Computed values

In the lab, Sc5Ga3 (P63/mcm) shows a formation enthalpy of -475.2 kJ/mol (powder, 298 K, direct synthesis calorimetry). According to RPBE, Sc5Ga3 [P63/mcm] has an E_f of -0.51 eV atom⁻¹.
According to G₀W₀@r2SCAN, zinc aluminate spinel [Fd-3m] (at the r2SCAN geometry) has a calculated smallest direct band-gap energy Eg,dir of 7.25 eV.
According to HSE06+D3, Na3WO4Cl [P4/nmm] has a calculated smallest direct band-gap energy Eg,dir of 6.41 eV.
As measured, NaCeP2Se6 (P21/c) has a volume of 25.52 Å³/atom (293 K, diffraction). According to vdW-DF3-opt2, NaCeP2Se6 [P21/c] has a V/N of 25.0 Å3/atom.